Experimentally, MnPt3 (Pm-3m) has an ordered moment of 3.6 μB (Cu3Au type, for Mn, 77 K, neutron diffraction and magnetization). At the r²SCAN level, L12 MnPt<sub>3</sub> (space group Pm-3m, cubic) shows a density of states within about 0.2 eV of the Fermi level of 0.675 states/eV per atom, a mean Fermi velocity of 4.937 10⁵ m/s, a spin polarisation near the Fermi level of 23.04 % and a largest spin moment on one atom of 4.003 μB.
Measurements on Ge (Fd-3m) find a shear modulus of 54.5 GPa (isotropic aggregate from single-crystal elastic data) and a Young's modulus of 138 GPa. At the GGA-PBE level, Ge-IV shows a density of states within about 0.2 eV of the Fermi level of 0.197 states/eV per atom, a shear modulus (Hill average) of 37.37 GPa, a Young's modulus (Hill average) of 92.34 GPa and an energy relative to the P63/mmc structure of 125.4 meV/atom.
According to AM05, NaAs (space group P4/mmm) has a density of states within about 0.2 eV of the Fermi level of 0.358 states/eV per atom.
According to PBE+D3(BJ), TiS<sub>2</sub> (space group P-3m1, trigonal) has a density of states within about 0.2 eV of the Fermi level of 0.180 states/eV per atom, a mean Fermi velocity of 3.354 10⁵ m/s, a shear modulus (Hill average) of 35.86 GPa, a Young's modulus (Hill average) of 85.53 GPa, an energy relative to the Fd-3m structure of -19.55 meV/atom and a Poisson's ratio (Hill average) of 0.193.
According to GGA-PBEsol, Cu2ZnSnO4 (space group P-3m1) (remark: doubtful) has a density of states within about 0.2 eV of the Fermi level of 0.455 states/eV per atom.
According to GGA-PBE, TaRuN (space group P4/nmm) has a density of states within about 0.2 eV of the Fermi level of 0.700 states/eV per atom.
According to GGA-PBE, Na<sub>2</sub>CdSi (space group F-43m, cubic) (remark: doubtful) has a density of states within about 0.2 eV of the Fermi level of 0.061 states/eV per atom.
Measurements on Pd3Fe (Pm-3m) find an ordered moment of 2.73 μB (ordered AuCu3 type, for Fe). At the GGA-PBEsol level, L12 Pd<sub>3</sub>Fe (space group Pm-3m, cubic) shows a density of states within about 0.2 eV of the Fermi level of 0.945 states/eV per atom, a mean Fermi velocity of 2.936 10⁵ m/s, a spin polarisation near the Fermi level of -47.71 % and a largest spin moment on one atom of 3.248 μB.
When unstrained Ni3Fe (Pm-3m) is measured, the ordered moment is 3 μB (for Fe, ordered alloy, approximate value, neutron scattering). According to revPBE, L12 Ni3Fe (space group Pm-3m) (on the lattice of Ni3Al) has a density of states within about 0.2 eV of the Fermi level of 0.733 states/eV per atom, a mean Fermi velocity of 3.035 10⁵ m/s, a spin polarisation near the Fermi level of -58.02 % and a largest spin moment on one atom of 2.919 μB.
At the WC level, Ba2BiNbO6 (space group P4/mmm) (on the lattice of Sr2BiNbO6) shows a density of states within about 0.2 eV of the Fermi level of 0.121 states/eV per atom.
According to r²SCAN, Mg<sub>2</sub>Bi (space group P6/mmm, hexagonal) has a density of states within about 0.2 eV of the Fermi level of 0.468 states/eV per atom and a mean Fermi velocity of 9.857 10⁵ m/s.
According to LAK, PtSi (space group P2<sub>1</sub>3, cubic) has a density of states within about 0.2 eV of the Fermi level of 0.171 states/eV per atom.